Calculated properties

[rMS-RPBEl] Pt₅NiPdSi₂ in #119, +1% (001) biaxial strain, out-of-plane dimension fixed: electronic density of states near the Fermi level (within about 0.2 eV) = 0.693 states/eV per atom
[HSE06] wolframite-type InNbO₄, -1.6% uniaxial strain parallel to [100]: calculated lowest direct bandgap = 4.941 eV
[PBEsol] NbSn2 in Fddd: volume per atom = 22 Å³ per atom [lab value: volume = 22.12 Å³/atom (diffraction)]
[PBEsol] CdHgSSe in #160: volume per atom = 27 Å³ per atom
[rVV10+SOC] NaUO₄ in #166, (0001)-plane biaxial strain: +1.2%: calculated electronic band gap = 0.0 eV
[HISS] Sc₂CoSn in #123: electronic density of states near the Fermi level (within about 0.2 eV) = 0.340 states/eV per atom, DOS spin polarization near EF = -3.64 %
[HSE06] Ga2F3 in C2/m, at 8 GPa: volume per atom = 13 Å³ per atom
[PET-OMat-S (machine-learned potential)] HfTi₄C₅ in #166, -3% uniaxial strain parallel to [11-20]: volume per atom = 11 Å³ per atom
[LDA] LaHBrI in #164: volume per atom = 26 Å³ per atom
[HSE06] Ti2Au3 in Cmcm: electronic density of states near the Fermi level (within about 0.2 eV) = 0.330 states/eV per atom, DOS spin polarization near EF = 5.28 %, maximum local spin moment = 0.896 μ_B
[r2SCAN] Mg₂Sc₂O₅ in #194: C33 = 246.8 GPa, C44 = 56.58 GPa, Poisson's ratio (Hill) = 0.323, isotropic aggregate VP = 8.386 km s⁻¹, polycrystalline shear wave velocity = 4.287 km s⁻¹, Debye characteristic temperature from elastic data = 620.4 K
[AM05] MgAg₂HfSe₄ in #82: mh* (harmonic average over directions) = 1.076 mₑ
[HSE12] CaLaNi₂Si₄ in #38: volume per atom = 17 Å³ per atom
[r2SCAN] CsAuHgS₂ in #67: calculated electronic band gap = 1.9 eV
[SevenNet-l3i5 (machine-learned potential)] SrEuHg₄Sn₄ in #99: volume per atom = 29 Å³ per atom
[PET-MAD-S 1.6 (machine-learned potential)] RbVN₂ in #227 (remark: without LO-TO splitting): highest-frequency Γ mode without LO–TO splitting = 1042 cm^-1
[TM] V2Cr2C3 in C2/m, +1% biaxial strain in the (001) plane: electronic density of states near the Fermi level (within about 0.2 eV) = 0.673 states/eV per atom
[r2SCAN] Rh₃Ni₅ in #119 (remark: doubtful): C44 = 142.6 GPa, Poisson's ratio (Hill) = 0.297, isotropic aggregate VP = 5.909 km s⁻¹, polycrystalline shear wave velocity = 3.176 km s⁻¹, Debye characteristic temperature from elastic data = 460.8 K
[r2SCAN] RhAg₇ in #225: electronic density of states near the Fermi level (within about 0.4 eV) = 0.399 states/eV per atom, VRH shear modulus G = 32.45 GPa, polycrystalline Young's modulus (Hill) = 89.19 GPa, C11 = 173.7 GPa, C12 = 74.48 GPa, C13 = 106.8 GPa
[r2SCAN] BaSi2 in P4332, +1.5% biaxial strain in the (001) plane, other dimensions held: calculated electronic band gap = 0.2 eV [lab value: unstrained BaSi2 (Pnma): band gap = 1.24 eV (diffuse reflectance)]
[WC] CaPb₂Te₃ in #71: calculated electronic band gap = 1.1 eV
[HSE06] Nb₃Cr₂Mo₃ in #71: calculated electronic band gap = 0.0 eV
[vdW-DF2] SnSeHBr in #160 (remark: without LO-TO splitting): highest-frequency Γ mode without LO–TO splitting = 660 cm^-1
[r2SCAN] LaAs₂ in #65 (remark: doubtful: it includes the strain energy of another functional's geometry): formation energy per atom = -1.2 eV atom⁻¹